Computed values

rocksalt cesium chloride
functional: GGA-PBE
volume per atom: 44.3 Å³ per atom
experimental value: volume = 43.24 Å³/atom (diffraction)

BiLiPoI2 (R3m)
functional: optB86b-vdW
heat of formation: -0.66 eV per atom